DFT results

According to DFT (r2SCAN), elpasolite K2LiScF6 (P = 6 GPa) has a mean electron effective mass of 5.93 electron masses.
At the PET-OMat-S (machine-learned potential) level, CdZn5S5Se in P3m1 shows a shear modulus (Hill average) of 28.86 GPa, a Young's modulus (Hill average) of 75.04 GPa, an elastic constant C11 of 101.3 GPa, an elastic constant C12 of 45.53 GPa, an elastic constant C13 of 36.56 GPa and an elastic constant C33 of 123.7 GPa.
According to DFT (PBE), Ge1 Si1 Zr2 in Pmmm has a formation energy of -0.58 eV per atom.
At the PET-MAD-S 1.6+D3(BJ) (machine-learned potential) level, Al1 Au1 S1 Se1 in Cc shows a shear modulus (Hill average) of 18.72 GPa, a Young's modulus (Hill average) of 47.37 GPa, a Poisson's ratio (Hill average) of 0.265, a longitudinal speed of sound in a polycrystal of 3.063 km/s, a transverse speed of sound in a polycrystal of 1.731 km/s and an elastic Debye temperature of 203.8 K.
At the r²SCAN+D3(BJ)-ATM level, alpha-MgCl2 shows a hole mass (harmonic mean over directions) of 1.365 m_e.
According to DFT (PBEsol), a nanosheet of Cd1 O4 Sn3 (fixed Sn3ZnO4 cell) (remark: doubtful) has an electron affinity of 3.88 eV.
According to DFT (PBE), cubic perovskite CsCdF3 in Pm-3m (uniaxial strain ∥ [001]: +3.6%) has a mean electron effective mass of 0.41 electron masses.
According to DFT (LDA), Ga1 In1 N2 in Cm has a volume of 13.1 Å³ per atom.
According to DFT (PBE), a nanosheet of Se1 Te1 Ti1 (fixed HfSeTe cell) (remark: doubtful) has a density of states within about 0.2 eV of the Fermi level of 0.277 states/eV per atom.
According to PBE+D3, ceria (CeO2) (-0.5% (001) biaxial strain) has a volume of 13.3 Å³ per atom. Experiment gives unstrained CeO2 (Fm-3m) a volume of 13.18 Å³/atom (298 K, diffraction).
According to BLYP, As2 Mn2 Sr1 in P-3m1 (-1.6% (0001) biaxial strain) has a largest spin moment on one atom of 3.830 μB. In experiments on As2 Mn2 Sr1 (P-3m1), the ordered moment is 3.6 μB (for Mn, give or take 0.2, at 5 K, by neutron diffraction, on a single crystal).
At the DFT (PBE) level, C2 Ta1 V1 in P4/mmm shows a formation energy of -0.53 eV per atom.
According to DFT (PBEsol), CoCuAl in P3m1 has a density of 6.929 g/cm³, a mean distance to the nearest neighbour of 2.455 Å, a lattice constant a of 2.630 Å, a lattice constant c of 5.978 Å and a mean distance from the Co site to its 12 nearest neighbours of 2.550 Å.
At the DFT (PBE) level, Bi2 Mn1 Y1 in I4/mmm ((100) biaxial strain, ε∥ = +4.5%, ε⊥ = 0) shows a mean distance to the nearest neighbour of 3.112 Å, a shortest distance from Mn to its first shell of neighbours of 2.945 Å and a longest distance from Mn to its first shell of neighbours of 3.710 Å.
At the PBE+U level, F9 Rb3 V2 in P6_3/mmc shows a formation energy of -3.19 eV per atom.
At the DFT (PBEsol) level, Al1 B4 Ga1 Mn4 in Cmmm shows a density of states within about 0.2 eV of the Fermi level of 0.571 states/eV per atom, a spin polarisation near the Fermi level of 26.17 % and a largest spin moment on one atom of 0.383 μB.
At the DFT (LDA) level, Hf1 O8 Ti3 in C222 (uniaxial strain ∥ [010]: +1.2%) shows a longest distance from Ti to its first shell of neighbours of 2.046 Å and a mean transverse strain of -0.351 %.
According to DFT (PBE), Pt3 Si4 Ti1 in Pm (P = 4.5 GPa) has a volume of 15.1 Å³ per atom.
According to SevenNet-0 (machine-learned potential), MgCuZn in Imma (+1% uniaxial strain along [100]) has a volume of 15.4 Å³ per atom.
At the DFT (PBEsol) level, B3 N4 Sc1 in Cm shows a density of 3.268 g/cm³, a mean distance to the nearest neighbour of 1.550 Å, a lattice constant a of 9.086 Å, a lattice constant b of 2.641 Å, a lattice constant c of 5.859 Å and a β of the conventional cell of 105.4 °.
According to DFT (PBE), fcc Pt has an elastic constant C44 of 64.70 GPa, a Poisson's ratio (Hill average) of 0.397, a longitudinal speed of sound in a polycrystal of 3.919 km/s, a transverse speed of sound in a polycrystal of 1.618 km/s and an elastic Debye temperature of 218.0 K. When Pt (Fm-3m) is measured, the C44 is 76.5 GPa (single crystal, 300 K), the Poisson's ratio is 0.39 (298 K, annealed), the longitudinal speed of sound is 3.96 km/s (298 K), the transverse speed of sound is 1730 m/s, or 1.73 km/s (293 K) and the Debye temperature is 230 K (approximate value).
At the PBE+U level, Mn2 O7 Pb3 in I4/mmm shows a lattice constant a of 3.907 Å and a lattice constant c of 20.69 Å.
According to SevenNet-l3i5+D3(BJ) (machine-learned potential), Mg1 O6 Pb1 Sc2 in Imm2 has a shear modulus (Hill average) of 61.11 GPa, a Young's modulus (Hill average) of 159.7 GPa, a Poisson's ratio (Hill average) of 0.306, a longitudinal speed of sound in a polycrystal of 6.222 km/s, a transverse speed of sound in a polycrystal of 3.287 km/s and an elastic Debye temperature of 474.5 K.
According to MACE-MPA-0 (machine-learned potential), CuInSn2O6 in Pmm2 (remark: without LO-TO splitting) has a highest zone-center phonon frequency of 606 cm⁻¹.